Calculated properties

Q: What does DFT (PBEsol) give for lead zirconium oxide (PbZrO3) (space group Pnma, #62) (uniaxially strained by +3% along [010])?
A: The lattice constant a is 5.787 Å, the lattice constant b is 8.471 Å, the lattice constant c is 5.746 Å, the density is 8.169 g/cm³, the mean distance to the nearest neighbour is 2.186 Å and the shortest distance from Zr to its first shell of neighbours is 2.089 Å.
In experiments on unstrained PbZrO3 (Pbam), the density is 8.3 g/cm³.

Q: What does DFT (PBE) give for SiGe (space group P-3m1) (+2.4% biaxial strain in the (11-20) plane)?
A: The lattice constant a is 4.014 Å, the lattice constant c is 6.684 Å, the density is 3.647 g/cm³, the mean distance to the nearest neighbour is 2.444 Å, the shortest distance from Si to its first shell of neighbours is 2.419 Å and the longest distance from Si to its first shell of neighbours is 2.490 Å.

Task: estimate the DFT (PBE) result for the La-Ni-Cu-Bi compound La4NiCu2Bi8 (space group I-42m, #121).
Answer: lattice constant a 6.563 Å and lattice constant c 19.81 Å

Q: What does DFT (PBE) give for titanium niobium nitride (Ti4NbN5) (space group C2/m, #12) (under biaxial strain of +2.25% in the (100) plane)?
A: The lattice constant a is 9.973 Å, the lattice constant b is 3.094 Å, the lattice constant c is 7.602 Å, the density is 5.809 g/cm³, the mean distance to the nearest neighbour is 2.127 Å and the shortest distance from Nb to its first shell of neighbours is 2.177 Å.

Task: estimate the DFT (PBEsol) result for titanium tungsten carbide (Ti3W3C5) (space group Cm, #8) (under biaxial strain of +0.8% in the (001) plane).
Answer: lattice constant a 5.298 Å, lattice constant b 9.162 Å, lattice constant c 5.262 Å, density 10.43 g/cm³, mean distance to the nearest neighbour 2.065 Å and shortest distance from C to its first shell of neighbours 2.022 Å

Task: estimate the DFT (PBE) result for GaAlBN3 (space group P3m1, #156) (pressure: 1.5 GPa).
Answer: lattice constant a 2.985 Å, lattice constant c 14.64 Å, density 4.396 g/cm³, mean distance to the nearest neighbour 1.739 Å, shortest distance from N to its first shell of neighbours 1.513 Å and longest distance from N to its first shell of neighbours 1.957 Å

Q: What does DFT (r2SCAN) give for potassium bismuth oxide (KBiO2) (space group R-3m, #166)?
A: The lattice constant a is 3.592 Å, the lattice constant c is 18.71 Å, the density is 6.676 g/cm³, the mean distance to the nearest neighbour is 2.518 Å, the shortest distance from K to its first shell of neighbours is 2.778 Å and the longest distance from K to its first shell of neighbours is 2.778 Å.

Q: What does DFT (PBE) give for HfSi3C2Ge2 (space group P3m1, #156) (pressure: 12 GPa)?
A: The lattice constant a is 3.036 Å, the lattice constant c is 13.90 Å, the density is 6.465 g/cm³, the mean distance to the nearest neighbour is 2.097 Å, the shortest distance from Ge to its first shell of neighbours is 2.361 Å and the longest distance from Ge to its first shell of neighbours is 2.614 Å.

Task: estimate the DFT (PBE) result for bismuth ruthenium oxide (BiRuO3) (space group R3c, #161) (under biaxial strain of -3.6% in the (0001) plane).
Answer: lattice constant a 5.586 Å, lattice constant c 14.03 Å, density 9.414 g/cm³, mean distance to the nearest neighbour 2.116 Å, shortest distance from Ru to its first shell of neighbours 2.055 Å and longest distance from Ru to its first shell of neighbours 2.069 Å

Q: What does DFT (PBEsol) give for ordered AlP0.25As0.75 (space group Pmm2, #25) (under biaxial strain of +1% in the (001) plane)?
A: The lattice constant a is 4.022 Å, the lattice constant b is 8.045 Å, the lattice constant c is 5.560 Å, the density is 3.357 g/cm³, the mean distance to the nearest neighbour is 2.425 Å and the shortest distance from As to its first shell of neighbours is 2.458 Å.

Task: estimate the DFT (PBE) result for tantalum iridium silicide (TaIrSi2) (space group Pmn21, #31).
Answer: lattice constant a 4.126 Å, lattice constant b 5.602 Å, lattice constant c 5.029 Å, density 12.27 g/cm³, mean distance to the nearest neighbour 2.543 Å and shortest distance from Si to its first shell of neighbours 2.520 Å

Q: What does DFT (PBE) give for TaNbAsP (space group Imm2, #44) (under biaxial strain of +0.8% in the (001) plane)?
A: The lattice constant a is 3.417 Å, the lattice constant b is 3.444 Å, the lattice constant c is 11.52 Å, the density is 9.301 g/cm³, the mean distance to the nearest neighbour is 2.572 Å and the shortest distance from Ta to its first shell of neighbours is 2.538 Å.

Q: What does PBE+D3(BJ) give for ordered ZrI1.5Br1.5 (space group Pm, #6) (pressure: 1.5 GPa)?
A: The lattice constant a is 6.601 Å, the lattice constant b is 6.234 Å, the lattice constant c is 6.823 Å, the density is 5.373 g/cm³, the mean distance to the nearest neighbour is 2.759 Å and the shortest distance from I to its first shell of neighbours is 2.869 Å.

Task: estimate the DFT (PBE) result for rhenium chromium oxide (ReCrO4) (space group Immm, #71).
Answer: lattice constant a 5.658 Å, lattice constant b 6.564 Å, lattice constant c 6.805 Å, density 7.943 g/cm³, mean distance to the nearest neighbour 1.931 Å and shortest distance from Cr to its first shell of neighbours 1.882 Å

Task: estimate the DFT (PBEsol) result for the Nb-W compound NbW6 (space group Fmmm, #69) (uniaxially strained by -3% along [100]).
Answer: lattice constant a 3.070 Å, lattice constant b 4.514 Å, lattice constant c 31.73 Å, density 18.07 g/cm³, mean distance to the nearest neighbour 2.716 Å and shortest distance from W to its first shell of neighbours 2.710 Å

Q: What does DFT (PBEsol) give for titanium niobium silicide (TiNbSi4) (space group F222, #22) (uniaxially strained by -1.5% along [001])?
A: The lattice constant a is 4.800 Å, the lattice constant b is 8.270 Å, the lattice constant c is 8.439 Å, the density is 5.018 g/cm³, the mean distance to the nearest neighbour is 2.508 Å and the shortest distance from Nb to its first shell of neighbours is 2.548 Å.

Task: estimate the DFT (PBE) result for Na2IrO3 (space group C2/m) (-3% biaxial strain in the (001) plane).
Answer: lattice constant a 5.373 Å, lattice constant b 9.284 Å, lattice constant c 5.734 Å, density 7.008 g/cm³, mean distance to the nearest neighbour 2.129 Å and shortest distance from Na to its first shell of neighbours 2.264 Å
Experiment gives Na2IrO3 (monoclinic honeycomb, C2/m) a = 5.427, b = 9.395, c = 5.614 Å (single crystal, x-ray diffraction, on the paper's own axes).

Q: What does PBE+D3(BJ) give for tungsten triselenide (WSe3) (space group P4/ncc, #130)?
A: The lattice constant a is 6.202 Å, the lattice constant c is 11.61 Å, the density is 6.257 g/cm³, the mean distance to the nearest neighbour is 2.355 Å, the shortest distance from W to its first shell of neighbours is 2.251 Å and the longest distance from W to its first shell of neighbours is 2.459 Å.

Task: estimate the DFT (PBE) result for Er2Fe2GeSe8 (space group Cmc21).
Answer: lattice constant a 18.14 Å, lattice constant b 6.289 Å and lattice constant c 10.83 Å

Task: estimate the DFT (r2SCAN) result for KCaWNbO6 (space group F-43m, #216).
Answer: lattice constant a 7.936 Å, density 6.005 g/cm³ and mean distance to the nearest neighbour 2.135 Å

Q: What does DFT (PBE) give for ordered Hf0.25Zr0.75O2 (space group P-4m2, #115)?
A: The lattice constant a is 3.617 Å, the lattice constant c is 10.55 Å, the density is 6.978 g/cm³ and the mean distance to the nearest neighbour is 2.076 Å.

Task: estimate the DFT (PBEsol) result for Ag5Ge2 (space group R-3m) (-0.5% biaxial strain in the (10-10) plane).
Answer: lattice constant a 4.481 Å, lattice constant c 21.59 Å, density 9.138 g/cm³, mean distance to the nearest neighbour 2.652 Å, shortest distance from Ag to its first shell of neighbours 2.611 Å and longest distance from Ag to its first shell of neighbours 3.481 Å

Q: What does DFT (PBEsol) give for indium sodium oxide (InNaO) (space group P4/mmm, #123) (under biaxial strain of +1% in the (001) plane)?
A: The lattice constant a is 3.380 Å, the lattice constant c is 4.437 Å, the density is 5.037 g/cm³, the mean distance to the nearest neighbour is 2.276 Å, the shortest distance from In to its first shell of neighbours is 2.219 Å and the longest distance from In to its first shell of neighbours is 2.219 Å.

Task: estimate the DFT (PBE) result for Ga2AlPAs2 (space group P3m1, #156) (under biaxial strain of +0.5% in the (0001) plane).
Answer: lattice constant a 4.025 Å, lattice constant c 9.778 Å, density 4.204 g/cm³, mean distance to the nearest neighbour 2.437 Å, shortest distance from Ga to its first shell of neighbours 2.442 Å and longest distance from Ga to its first shell of neighbours 2.486 Å